We ran DFT-PBE on SrPb (No. 123) and found that its ρ is 7.08 g/cm^3, its ΔE vs. competing phases is 29 meV atom⁻¹, its cohesive energy (E$_{coh}$) is 2.80 eV atom⁻¹ and its D(E$_F$) is 0.41 per eV per atom.
When Ca$_3$Cr$_2$O$_5$ (No. 71) is calculated with DFT (r2SCAN), the maximum local magnetic moment is 2.61 μB, the saturation magnetization is 0.00 T and the energy change from FM to the most stable non-FM ordering is -395 meV per magnetic atom.
When YNi$_2$Si$_3$ (No. 139) is calculated with DFT (r2SCAN), the volume per atom is 15.0 Å3/atom.
When YAcPdSe$_2$S (No. 63) is calculated with hybrid DFT (HSE06), the calculated band-gap energy is 1.22 eV.
When Co2MnAl (Fm-3m) is calculated with DFT (r2SCAN), the volume per atom is 11.3 Å3/atom.
We ran r²SCAN+D4 on NH$_4$P (No. 2) and found that its calculated minimum vertical gap between the valence and conduction bands is 3.35 eV.
When LaBeBO$_4$ (No. 173) is calculated with DFT (r2SCAN), the volume per atom is 10.3 Å3/atom.
When Cu2PdBr4 (P4/mcc) is calculated with r²SCAN+rVV10, the net magnetization is 0.00 μB/atom.
We ran DFT (r2SCAN) on LuIr3B2 (P6/mmm) and found that its ρ is 16.25 g/cm^3, its ΔE vs. competing phases is -44 meV atom⁻¹, its cohesive energy (E$_{coh}$) is 7.08 eV atom⁻¹ and its D(E$_F$) is 0.30 per eV per atom.
When Ge$_4$P$_3$H$_7$ (No. 146) is calculated with DFT (r2SCAN), the ΔE vs. competing phases is 75 meV atom⁻¹.
When TmPdGe (No. 62) is calculated with DFT-PBE, the ρ is 10.06 g/cm^3, the ΔE vs. competing phases is 12 meV atom⁻¹ and the D(E$_F$) is 0.45 per eV per atom.
We ran r²SCAN+U on BiMnO(AsO$_4$) (No. 15) and found that its ρ is 6.42 g/cm^3 and its ΔE vs. competing phases is 53 meV atom⁻¹.
We ran DFT (r2SCAN) on SrCuCrF$_7$ (No. 74) and found that its net magnetization is 0.00 μB/atom.
We ran DFT-PBE on LiSr$_2$Mg$_2$N$_3$ (No. 15) and found that its volume per atom is 17.6 Å3/atom.
We ran DFT (r2SCAN) on KCoS$_2$ (No. 122) and found that its maximum local magnetic moment is 1.66 μB, its saturation magnetization is 0.00 T, its magnitude of the spin polarization at the Fermi level is 0.0 % and its energy change from FM to the most stable non-FM ordering is -157 meV per magnetic atom.
When La$_2$Fe$_5$Co$_9$Zn$_3$ (No. 160) is calculated with DFT (r2SCAN), the volume per atom is 14.0 Å3/atom.
We ran DFT (r2SCAN) on palmierite-type Ba$_3$Nb$_2$O$_8$ and found that its ρ is 5.32 g/cm^3 and its cohesive energy (E$_{coh}$) is 6.37 eV atom⁻¹.
When MnFe$_2$InO$_4$(OH)$_4$ (No. 4) is calculated with DFT (r2SCAN), the net magnetization is 0.00 μB/atom.
We ran r²SCAN+U on LiMnAsO4 (Pc) (element: Li) and found that its avg. E$_{bind}$ of Li in the lattice is 4.20 eV atom⁻¹, its average voltage for full Li extraction is 4.20 V, its relative volume increase over the lattice with all lithium extracted is 7.2 %, its energy of the fully Li-extracted structure relative to competing phases is 166 meV atom⁻¹ and its energy above hull after full Li removal is 166 meV atom⁻¹.
When Na$_2$Mn$_2$S$_3$ (No. 11) is calculated with DFT-PBE, the net magnetization is 0.00 μB/atom.
We ran PBEsol+DMFT at 600 K with a fixed double counting, paramagnetic on Na$_3$Fe$_2$CuAs$_3$ (No. 67) (double counting: fixed, kelvin: 600) and found that its m*/m$_{DFT}$ from DMFT is 3.0, its DMFT Sommerfeld coefficient per mole of formula units is 35.1 mJ/(mol K²), its long-time local moment from DMFT is 1.8 μB and its instantaneous local moment (DFT+DMFT) is 2.40 μB.
We ran DFT (r2SCAN) on Ni2MnGe (I4/mmm) and found that its maximum local magnetic moment is 3.66 μB, its saturation magnetization is 1.17 T, its magnitude of the spin polarization at the Fermi level is 6 % and its energy change from FM to the most stable non-FM ordering is 54 meV per magnetic atom.
We ran DFT (r2SCAN) on Ba2B7O8N3 (C2) and found that its calculated minimum vertical gap between the valence and conduction bands is 5.13 eV.
When CsNiCl3-type caesium cadmium bromide is calculated with DFT (r2SCAN), the formation energy per atom is -1.50 eV atom⁻¹. Measurements on CsCdBr3 (P63/mmc) find a formation enthalpy of -743 kJ/mol (powder, 298.1 K, solution calorimetry).